Crystal; Space group; Case; Functional; Remark; Highest zone-center phonon [cm⁻¹]; measured
intermetallic Ti5Ir; #123; -; DFT-PBEsol; without LO-TO splitting; 312; -
cesium potassium palladium germanide (CsKPdGe2); #187; +2% equibiaxial strain in (10-10); hybrid DFT (HSE06); without LO-TO splitting; 371; -
Ca2ScNbO6; Fm-3m; -; DFT-PBEsol; without LO-TO splitting; 891; -
magnesite (magnesium carbonate); #167; uniaxial strain ε = -3% along [1-100]; DFT-PBEsol; without LO-TO splitting; 1462; unstrained MgCO3 (R-3c): highest zone-centre phonon 1446 cm⁻¹ (single crystal, Raman)
BaLaZn4; P6/mmm; -; SG4; without LO-TO splitting; 159; -
intermetallic Ti4IrAu; #123; -; PET-OMat-S (machine-learned potential); without LO-TO splitting; 327; -
HfNb2C; Cmmm; -; DFT-PBEsol; without LO-TO splitting; 714; -
silicon disulfide; #182; -; SevenNet-l3i5 (machine-learned potential); without LO-TO splitting; 527; SiS2 (bulk chain structure of edge-sharing tetrahedra, Ibam): highest zone-centre phonon 630 cm⁻¹ (Raman)
potassium indium oxide (KInO2); #194; +2% equibiaxial strain in (11-20); MACE-MPA-0 (machine-learned potential); without LO-TO splitting; 475; -
HgPbCl6; R-3; -; PET-MAD-S 1.6+D3(BJ) (machine-learned potential); without LO-TO splitting; 280; -
Po1 Se4 Te1; #10; -; rVV10; without LO-TO splitting; 195; -
barium magnesium oxide (Ba3MgO); #221; +2% equibiaxial strain in (001); hybrid DFT (HSE06); without LO-TO splitting; 160; -